Formula  Symmetry  Case  Functional  Result  experimental value
ReGe  P213  on the lattice of ReSi  DFT-HSE06  average DOS within approximately ±0.2 eV of the Fermi level 0.456 states/eV per atom  -
SnSSe  Pmn2_1  -  RS-DDH  computed bandgap 1.49 eV  SnSSe (alloy, P-3m1): band gap 1.59 eV (nanostructure, diffuse reflectance)